Simulation summary

As2Cs2Si (space group Ibam) / DFT (r2SCAN) / ΔH_f -0.61 eV per atom
As2Ca2MgMn2O2 (space group I4/mmm) / DFT (r2SCAN) / net spin moment 0.00 μB/atom
Ba2ClCuO2 (space group R-3m) / hybrid DFT (HSE06) / theoretical band gap E_g 3.89 eV
K3CrCl5 (space group Cmcm) / r2SCAN+U+rVV10 / ΔH_f -1.88 eV per atom
GeIrTb (space group Pnma) / DFT (PBE) / ΔH_f -0.91 eV per atom
CNNb2 (space group I-42m) / DFT (r2SCAN) / net spin moment 0.00 μB/atom
B3H13Mg2 (space group C2) / DFT (r2SCAN) / average volume per atom 14.9 A^3/atom
BaFe2Se3 (space group Amm2) / DFT (r2SCAN) / average volume per atom 25.4 A^3/atom [lab value: BaFe2Se3 (Pnma): volume 25.21 Å³/atom (300 K, diffraction)]
As2GaMn (space group I-42d) / DFT (r2SCAN) / ΔH_f -0.27 eV per atom
cubic antiperovskite Ca3NPb / DFT (PBE) / ΔH_f -0.76 eV per atom
BrF2Mn (space group P4/mmm) / r2SCAN+U / average volume per atom 19.4 A^3/atom
FeMg3O4 (space group C2/m) / r2SCAN+U / density 4.19 g/cm^3 / energy relative to competing phases 10 meV atom⁻¹
CsSrTeCl (space group P4/nmm) / DFT (r2SCAN) / high-frequency dielectric constant ε_∞ (r2SCAN) 3.76
MgNa3NbO5 (space group P-1) / DFT (r2SCAN) / ΔH_f -2.46 eV per atom
Be2Nb4SiZr (space group Fmm2), non-spin-polarized / DFT (r2SCAN) / density 6.76 g/cm^3 / E_coh 5.80 eV per atom / Fermi-level density of states 0.79 per eV per atom
cubic perovskite NaO3Ta / DFT (PBE) / ΔH_f -2.63 eV per atom [lab value: NaO3Ta (orthorhombic perovskite, Pnma): formation enthalpy -1378 kJ/mol (powder, 298 K, oxide melt solution calorimetry with thermochemical cycle)]
ZnB2O4 (space group I-42d) / DFT (r2SCAN) / average volume per atom 9.1 A^3/atom
AlB2O6Sc (space group R-3) / DFT (r2SCAN) / bulk modulus 200 GPa
ThCr2Si2-type Co2LaP2 (space group I4/mmm) / DFT (PBE) / average volume per atom 16.0 A^3/atom
AuO3P (space group Ima2) / hybrid DFT (HSE06) / theoretical direct band gap 3.64 eV / density 4.38 g/cm^3 / energy relative to competing phases 7 meV atom⁻¹
TlPt2Se3 (space group P-3m1) / DFT (r2SCAN) / density 9.51 g/cm^3 / energy relative to competing phases -61 meV atom⁻¹ / E_coh 4.03 eV per atom
TeZn (space group F-43m) / a fit to the RPA's screening (on r2SCAN's bands) / range-separation parameter of the model dielectric function 1.17 Å⁻¹
AgRe2O8 (space group P-4m2) / DFT (r2SCAN) / ΔH_f -1.34 eV per atom
Cu2Y(10-10) surface (space group P6/mmm) / DFT (r2SCAN) / work function 3.92 eV
cinnabar HgTe (space group P3121) / evGW0 from r2SCAN / evGW0 direct band gap 1.26 eV [lab value: HgTe (F-43m): band gap 0 eV (a semimetal, at an unstated temperature)]
BaFeO6Si2 (space group P4/m) / r2SCAN+U / density 3.89 g/cm^3 / energy relative to competing phases 18 meV atom⁻¹
huntite (C4CaMg3O12) / DFT (r2SCAN) / ΔH_f -2.26 eV per atom [lab value: formation enthalpy -4548 kJ/mol (huntite, 298 K)]
Mn8CoGa (space group Pc) / DFT (r2SCAN) / ΔH_f -0.09 eV per atom
Br3Fe (space group P63/mcm) / r2SCAN+rVV10 / largest site-resolved magnetic moment 3.88 Bohr magnetons / μ_0M_s 0.00 T / magnetic energy difference ΔE = E_other − E_FM (lowest-energy other order) -42.7 meV per magnetic atom [lab value: Br3Fe (R-3): ordered moment 4.9 μB (single crystal, for Fe, 4.8 K, single-crystal neutron diffraction)]
Na2GeP2Se6 (space group P312) / r2SCAN+rVV10 / net spin moment 0.00 μB/atom
orthorhombic N2SnZn (space group Pna21) / r2SCAN+rVV10 / ΔH_f -0.15 eV per atom
PbSbO2I (space group I4mm), no spin / vdW-DF-cx / ΔH_f -1.12 eV per atom